Calculated properties

[DFT-r2SCAN] CoScSi₂Ti (C2/m), +2% biaxial strain in the (100) plane: lattice constant a = 9.485 Å, lattice constant b = 3.966 Å, lattice constant c = 9.371 Å, density = 4.543 g/cm³, mean distance to the nearest neighbour = 2.437 Å, shortest distance from Co to its first shell of neighbours = 2.242 Å
[rVV10] InGaSeTe (R3m): lattice constant a = 4.141 Å, lattice constant c = 50.28 Å, density = 5.218 g/cm³, mean distance to the nearest neighbour = 2.684 Å
[DFT-r2SCAN] Pt₈Rh (I4/mmm): lattice constant a = 8.332 Å, lattice constant c = 3.920 Å, density = 20.30 g/cm³, mean distance to the nearest neighbour = 2.758 Å, shortest distance from Pt to its first shell of neighbours = 2.752 Å, longest distance from Pt to its first shell of neighbours = 2.807 Å
[DFT-HSE06] Br₆Cs₂HgPd (I4/mmm): lattice constant a = 8.001 Å, lattice constant c = 11.44 Å, density = 4.772 g/cm³, mean distance to the nearest neighbour = 2.768 Å
[r2SCAN+D3(BJ)] Pt₂S₃Se₃Ta (Cm), +2.4% biaxial strain in the (100) plane: lattice constant a = 12.70 Å, lattice constant b = 3.638 Å, lattice constant c = 8.583 Å, density = 7.928 g/cm³, mean distance to the nearest neighbour = 2.424 Å, shortest distance from Ta to its first shell of neighbours = 2.329 Å
[r2SCAN+D3(BJ)] thiourea (CH₄N₂S) (Pnma), at 4.5 GPa: lattice constant a = 6.602 Å, lattice constant b = 7.916 Å, lattice constant c = 5.243 Å, density = 1.845 g/cm³, mean distance to the nearest neighbour = 1.140 Å, shortest distance from N to its first shell of neighbours = 1.012 Å; vs expt.: CH4N2S (Pnma): a = 7.657, b = 8.588, c = 5.485 Å (diffraction, on the paper's own axes)
[DFT-r2SCAN] Rh4Zn3Sn (I4/mmm): lattice constant a = 4.312 Å, lattice constant c = 12.12 Å, density = 10.71 g/cm³, mean distance to the nearest neighbour = 2.604 Å
[DFT-PBEsol] HgPbTe₂ (C2/m), C2/m order: lattice constant a = 7.585 Å, lattice constant b = 13.28 Å, lattice constant c = 7.593 Å, density = 9.143 g/cm³, mean distance to the nearest neighbour = 3.047 Å, β of the conventional cell = 109.1 °
[DFT-PBEsol] Mn6Si3Ge (R3m): lattice constant a = 4.912 Å, lattice constant c = 17.88 Å, density = 6.488 g/cm³, mean distance to the nearest neighbour = 2.423 Å, shortest distance from Si to its first shell of neighbours = 2.408 Å, longest distance from Si to its first shell of neighbours = 2.461 Å
[DFT-r2SCAN] SeV (P6₃/mmc), -2% biaxial strain in the (0001) plane (remark: not the ground state): lattice constant a = 3.713 Å, lattice constant c = 6.299 Å, density = 5.736 g/cm³, mean distance to the nearest neighbour = 2.660 Å, shortest distance from V to its first shell of neighbours = 2.660 Å, longest distance from V to its first shell of neighbours = 3.150 Å; vs expt.: unstrained SeV (B8_1, P63/mmc): a = 3.66, c = 5.988 Å
[DFT-r2SCAN] As₂Nb (C2/m), -1.2% biaxial strain in the (001) plane: lattice constant a = 9.258 Å, lattice constant b = 3.374 Å, lattice constant c = 7.848 Å, density = 7.514 g/cm³, mean distance to the nearest neighbour = 2.592 Å, shortest distance from Nb to its first shell of neighbours = 2.664 Å; vs expt.: As2Nb (C2/m): a = 9.356, b = 3.383, c = 7.797 Å (powder X-ray diffraction, on the paper's own axes); unstrained As2Nb (monoclinic, C2/m): density = 7.41 g/cm³
[DFT-r2SCAN] GaIn₃Sb₄ (P4̄m2): lattice constant a = 4.558 Å, lattice constant c = 12.95 Å, density = 5.563 g/cm³, mean distance to the nearest neighbour = 2.780 Å
[DFT-r2SCAN] NbWMn4 (P-3m1): lattice constant a = 4.728 Å, lattice constant c = 7.758 Å, density = 10.98 g/cm³, mean distance to the nearest neighbour = 2.457 Å
[DFT-HSE06] pyrite-type GeN₂, -1% uniaxial strain along [111]: lattice constant a = 4.645 Å, density = 6.670 g/cm³, mean distance to the nearest neighbour = 1.625 Å, shortest distance from Ge to its first shell of neighbours = 1.992 Å, longest distance from Ge to its first shell of neighbours = 1.999 Å, mean transverse strain = 0.133 %; vs expt.: unstrained GeN2 (Pa-3): a = 4.67 Å
[DFT-HSE06] RaAs2O6 (P-31m): lattice constant a = 4.905 Å, lattice constant c = 6.030 Å, density = 6.236 g/cm³, mean distance to the nearest neighbour = 1.939 Å
[DFT-r2SCAN] Co₃Cu₂Nb₄Ni₃ (Pm), +1.6% biaxial strain in the (001) plane: lattice constant a = 4.856 Å, lattice constant b = 7.797 Å, lattice constant c = 4.778 Å, density = 9.058 g/cm³, mean distance to the nearest neighbour = 2.495 Å, shortest distance from Nb to its first shell of neighbours = 2.741 Å
[DFT-r2SCAN] HfO₂ (Pca2₁): lattice constant a = 5.222 Å, lattice constant b = 5.008 Å, lattice constant c = 5.037 Å, density = 10.61 g/cm³, mean distance to the nearest neighbour = 2.053 Å; vs expt.: HfO2 (phase not stated): density = 10.2 g/cm³
[DFT-r2SCAN] delta-AuSn (P63/mmc), +1.5% uniaxial strain along [0001]: lattice constant a = 4.342 Å, lattice constant c = 5.668 Å, density = 11.33 g/cm³, mean distance to the nearest neighbour = 2.857 Å, shortest distance from Au to its first shell of neighbours = 2.834 Å, longest distance from Au to its first shell of neighbours = 2.880 Å; vs expt.: unstrained AuSn (NiAs type, P63/mmc): a = 4.32, c = 5.53 Å; unstrained AuSn (δ, NiAs type, P63/mmc): density = 11.74 g/cm³
[r2SCAN+D3(BJ)] C₄H₅N₃O₂ (P1), at 4.5 GPa: lattice constant a = 3.453 Å, lattice constant b = 5.379 Å, lattice constant c = 6.075 Å, density = 1.927 g/cm³, mean distance to the nearest neighbour = 1.168 Å, shortest distance from H to its first shell of neighbours = 1.075 Å; vs expt.: C4H5N3O2 (P1): a = 3.898, b = 5.723, c = 6.267 Å (single crystal, 104.8 K, single-crystal X-ray diffraction, on the paper's own axes)
[DFT-r2SCAN] CoSiZr (Pnma), +2.4% biaxial strain in the (010) plane: lattice constant a = 6.609 Å, lattice constant b = 3.770 Å, lattice constant c = 7.246 Å, density = 6.557 g/cm³, mean distance to the nearest neighbour = 2.452 Å, shortest distance from Si to its first shell of neighbours = 2.317 Å
[DFT-HSE06] Mg4HgPbSe4Te2 (Cm), +3% biaxial strain in the (010) plane: lattice constant a = 7.846 Å, lattice constant b = 13.33 Å, lattice constant c = 7.232 Å, density = 4.726 g/cm³, mean distance to the nearest neighbour = 2.673 Å, shortest distance from Te to its first shell of neighbours = 2.775 Å
[DFT-r2SCAN] IrNb₂O₈Ru (Imm2), +1.5% biaxial strain in the (001) plane: lattice constant a = 6.889 Å, lattice constant b = 6.898 Å, lattice constant c = 5.792 Å, density = 7.325 g/cm³, mean distance to the nearest neighbour = 1.981 Å, shortest distance from Nb to its first shell of neighbours = 1.921 Å
[DFT-HSE06] Ag₂HfS₂Se (C2/m): lattice constant a = 19.59 Å, lattice constant b = 3.848 Å, lattice constant c = 7.373 Å, density = 6.422 g/cm³, mean distance to the nearest neighbour = 2.474 Å, β of the conventional cell = 90.82 °
[DFT-HSE06] AsLiSSe (Cm), -1% biaxial strain in the (100) plane: lattice constant a = 5.432 Å, lattice constant b = 5.253 Å, lattice constant c = 5.620 Å, density = 4.001 g/cm³, mean distance to the nearest neighbour = 2.358 Å, shortest distance from S to its first shell of neighbours = 2.176 Å
[DFT-r2SCAN] CSbTi₂ (P6₃/mmc): lattice constant a = 3.239 Å, lattice constant c = 13.14 Å, density = 6.384 g/cm³, mean distance to the nearest neighbour = 2.343 Å
[DFT-r2SCAN] Hf₈NiPd (P4/mmm), -1% uniaxial strain along [110]: lattice constant a = 3.164 Å, lattice constant c = 19.98 Å, density = 13.22 g/cm³, mean distance to the nearest neighbour = 2.912 Å, shortest distance from Hf to its first shell of neighbours = 2.740 Å, longest distance from Hf to its first shell of neighbours = 3.608 Å
[DFT-HSE06] AgAuCl₆ (P312): lattice constant a = 6.248 Å, lattice constant c = 5.897 Å, density = 4.310 g/cm³, mean distance to the nearest neighbour = 2.386 Å, shortest distance from Ag to its first shell of neighbours = 2.728 Å, longest distance from Ag to its first shell of neighbours = 2.728 Å
[DFT-HSE06] spinel ZnGa2O4 (Fd-3m): lattice constant a = 8.352 Å, density = 6.129 g/cm³, mean distance to the nearest neighbour = 1.985 Å, shortest distance from Zn to its first shell of neighbours = 1.981 Å, longest distance from Zn to its first shell of neighbours = 1.981 Å; vs expt.: a = 8.32 Å (spinel), density = 6.1544 g/cm³
[DFT-PBEsol] O₂Si (P2₁/c), -2.25% biaxial strain in the (100) plane (remark: doubtful): lattice constant a = 14.06 Å, lattice constant b = 4.919 Å, strain normal to the (100) plane = 0.744 %
[r2SCAN+rVV10] PtSe₆Sn₂ (C2/m): lattice constant a = 13.72 Å, lattice constant b = 3.799 Å, lattice constant c = 8.809 Å, density = 6.744 g/cm³, mean distance to the nearest neighbour = 2.600 Å, β of the conventional cell = 103.6 °
[DFT-PBEsol] CoMoSi (F4̄3m): lattice constant a = 5.491 Å, density = 7.342 g/cm³, mean distance to the nearest neighbour = 2.377 Å
[DFT-r2SCAN] NbNiRu₂ (P4/mmm): lattice constant a = 3.838 Å, lattice constant c = 3.723 Å, density = 10.71 g/cm³, mean distance to the nearest neighbour = 2.674 Å